DFT results

Y2Co3Al (space group R-3m), no spin | r2SCAN | calculated electronic band gap: 0.00 eV
Hg6Cd (space group P4/mmm) | r2SCAN | ΔHf: 0.04 eV atom⁻¹
TiV2C2 (space group Immm), dilute O solute | r2SCAN | C-site substitutional solution enthalpy of O: -4.05 eV | solution energy of O on the C site at saturation: 1.24 eV | ΔV per O-for-C substitution: -1.2 Å³
Bi2In3O8 (space group C2/m) | r2SCAN | density: 7.81 g/cm^3 | energy relative to competing phases: 101 meV atom⁻¹ | crystal binding energy relative to isolated atoms: 4.13 eV atom⁻¹ | N(EF): 0.33 per eV per atom
Hf15RhSi16 (space group Cm) | r2SCAN | density: 9.97 g/cm^3 | energy relative to competing phases: 62 meV atom⁻¹ | crystal binding energy relative to isolated atoms: 6.28 eV atom⁻¹ | N(EF): 0.32 per eV per atom
HfZr5N6 (space group C2/m), (131) surface | r2SCAN | non-dissociative H2O adsorption energy with the r2SCAN functional: -0.68 eV
LiScSb(111) (space group P4/nmm) | r2SCAN+rVV10 | surface energy per unit area: 0.79 J m⁻²
ZnGa2GeAs4 (space group I-42m) | r2SCAN+rVV10 | magnetic moment per atom: 0.00 μB/atom
ZnBeS2 (space group I-42d) | r2SCAN | volume per atom: 16.8 A^3/atom
Sm2InTe (space group Cmcm), neutral In vacancy (V_In), In-rich | r2SCAN+rVV10 | E_form: 2.69 eV
half-Heusler ErPdSb(100) | r2SCAN (remark: 4f levels left out) | ionization potential (IP): 3.59 eV
InAsTe3 (space group R3m) | vdW-DF-cx | magnetic moment per atom: 0.00 μB/atom
Ba3Ti3O6(BO3)2 (space group P-62m) | TASK | calculated Eg,dir^TASK − Eg,fund^TASK: 0.36 eV
Hf2GaSb3 (space group P-4m2) | r2SCAN+rVV10 | shear modulus μ: 71 GPa | Young's modulus of elasticity: 173 GPa
NdMnSi2 (space group Cmcm) | r2SCAN+rVV10 | ΔHf: -0.67 eV atom⁻¹
Ta4WSi3 (space group I4/mcm) | r2SCAN | average vacancy-set energy: 2.18 eV
BaRuB(001) (space group P4/nmm) | r2SCAN (remark: on (001), nearest to Ba) | kinetic barrier to dissociation of surface-bound H2O with the r2SCAN meta-GGA: 0.40 eV | E_ads(dissociated H2O, adjacent fragments, r2SCAN): -2.87 eV | H2O dissociation TS energy (r2SCAN): -0.255 eV
columbite CdNb2O6 | r2SCAN+rVV10 | volume per atom: 12.3 A^3/atom
Co2AlO4 (space group Imma) | r2SCAN+U | max. atomic moment: 2.47 μ_B | μ_0M_s: 0.00 T | energy by which FM order is favored over the best competing order: -15 meV per magnetic atom
Zr4IrCu(321) (space group I422) | r2SCAN | surface energy per unit area: 1.93 J m⁻²
rhombohedral YOF (space group R-3m) | r2SCAN | shear modulus μ: 70 GPa | Young's modulus of elasticity: 180 GPa
Au2CdBi(10-10) (space group P-6m2) | BEEF-vdW, on RPBE's structures | adsorption energy ΔE_H calculated with the BEEF-vdW functional: 0.49 eV | adsorption energy ΔE_ads of CO calculated with the BEEF-vdW functional: -0.09 eV | BEEF-vdW adsorption energy of H relative to that of CO: 0.58 eV
FeSi-type OsSi (space group P213) | AFQMC on the volume (with the RPA's size correction and r2SCAN's curve) | AFQMC equilibrium volume: 13.51 A^3/atom | B0 (AFQMC): 223 GPa; vs experiment: volume = 13.22 Å³/atom (diffraction)
Cd24Be7GaSe32 (space group P-43m) | r2SCAN+rVV10 (remark: the magnetic order is undecided) | max. atomic moment: 0.06 μ_B | μ_0M_s: 0.00 T | magnitude of the spin polarization at the Fermi level: 23 %
tausonite (SrTiO3), ion: O, by: vacancy, directions: 1 | HSE06 (on a learned potential's structures, which DFT didn't relax again where its forces were small, with any size correction from that potential's own relaxations, and in HSE06's lattice) | activation energy for oxygen migration by the vacancy mechanism along the most favourable path, calculated with HSE06: 0.44 eV
ScPdZn (space group Cmcm), neutral Pd vacancy | r2SCAN | change in total cell magnetization due to one vacancy: 0.00 μ_B
CaMg3O4 (space group Cmmm) | HSE06 | calculated smallest direct band-gap energy Eg,dir: 5.81 eV
CuCd2GaTe4(102) (space group I-4) | r2SCAN+rVV10 | surface energy per unit area: 0.43 J m⁻²
MnSi2 (space group P4/mmm), (101) surface | r2SCAN | workfunction: 4.35 eV
V5Ge3 (space group I4/mcm), (100) surface | r2SCAN | workfunction: 3.54 eV
D022 TaNi3 | r2SCAN | magnetic moment per atom: 0.00 μB/atom
PaRu2In (space group Fm-3m) | r2SCAN | density: 12.37 g/cm^3 | energy relative to competing phases: 78 meV atom⁻¹ | crystal binding energy relative to isolated atoms: 5.77 eV atom⁻¹ | N(EF): 0.33 per eV per atom